Calculated properties

PBE+D3(BJ) run on β-magnesium chloride (P-3m1) finished: cell parameter a = 3.620 angstrom, c-axis length = 5.849 angstrom, ρ_calc = 2.381 g/cc, average distance from each atom to its closest neighbor = 2.503 angstrom, mean interatomic distance between magnesium and its 6 nearest neighbouring atoms = 2.503 angstrom [expt.: a = 3.641, c = 5.927 Å (diffraction); MgCl2 (hexagonal, R-3m): density 2320 kg/m³, or 2.32 g/cm³ (298 K)]
PBE+D3(BJ) run on silicon diphosphide (Pbam) finished: cell parameter a = 9.452 angstrom, unit cell dimension b = 13.87 angstrom, c-axis length = 3.446 angstrom [expt.: a = 10.08, b = 13.98, c = 3.436 Å (on the paper's own axes)]
GGA-PBEsol run on EuGaAl2As (europium gallium aluminum arsenide) (P3m1), Hg-for-Al substitution (7-fold site), on 1 of 12 sublattice sites finished: cell parameter a = 4.234 angstrom, c-axis length = 7.041 angstrom, average distance from the dopant site to its 7 nearest neighbors = 2.907 angstrom, relative change in mean atomic volume = 1.292 %
r2SCAN meta-GGA run on Y2Sc2AlN5 (yttrium scandium aluminum nitride) (Cm) finished: cell parameter a = 10.73 angstrom, unit cell dimension b = 3.226 angstrom, c-axis length = 8.027 angstrom
GGA-PBEsol run on Fe3Ni2 (P4/mmm), Co substituting for Fe (site 3 of 4), 16.7% Co finished: cell parameter a = 2.436 angstrom, c-axis length = 18.12 angstrom, average distance from the dopant site to its 12 nearest neighbors = 2.450 angstrom, relative change in mean atomic volume = -0.440 %
PBE+D3(BJ) run on NbSSe (P-6m2) finished: cell parameter a = 3.359 angstrom, c-axis length = 12.21 angstrom
GGA-PBEsol run on CsCl-type cobalt aluminide, Ni-for-Co substitution, 12.5% Ni-doped finished: cell parameter a = 2.828 angstrom, average distance from the dopant site to its 8 nearest neighbors = 2.457 angstrom, relative change in mean atomic volume = 0.612 %
GGA-PBE run on Sn2SiGe3 (P3m1), Bi-for-Sn substitution (next to 3 Ge and 1 Sn), on 1 of 12 sublattice sites finished: cell parameter a = 4.211 angstrom, c-axis length = 21.44 angstrom, average distance from the dopant site to its 4 nearest neighbors = 2.819 angstrom, relative change in mean atomic volume = 0.922 %
GGA-PBE run on CdZnO2 (R3m), N substituting for O (next to 3 Cd and 1 Zn), 1 in 14 finished: cell parameter a = 3.420 angstrom, c-axis length = 17.31 angstrom, average distance from the dopant site to its 4 nearest neighbors = 2.120 angstrom, relative change in mean atomic volume = 0.045 %
GGA-PBE run on LaCu2Ge2 (lanthanum copper germanide) (I4/mmm) finished: cell parameter a = 4.236 angstrom, c-axis length = 10.25 angstrom, ρ_calc = 7.427 g/cc, average distance from each atom to its closest neighbor = 2.633 angstrom, separation of the closest pair of atoms = 2.477 angstrom [expt.: a = 4.265, c = 10.17 Å (CeAl2Ga2 type)]
GGA-PBEsol run on Co-Cu-Al compound CoCuAl3 (P3m1), Pt-for-Cu substitution, on 1 of 6 sublattice sites finished: cell parameter a = 4.044 angstrom, c-axis length = 4.934 angstrom, average distance from the dopant site to its 11 nearest neighbors = 2.607 angstrom, relative change in mean atomic volume = 1.048 %
GGA-PBEsol run on Fe-Co-Pd-Ni compound Fe3CoPd4Ni4 (Pmm2), Mn-for-Fe substitution (next to 4 Co, 4 Ni and 4 Pd), 16.7% Mn-doped finished: cell parameter a = 3.632 angstrom, unit cell dimension b = 3.639 angstrom, c-axis length = 11.10 angstrom, average distance from the dopant site to its 12 nearest neighbors = 2.574 angstrom, relative change in mean atomic volume = 0.487 %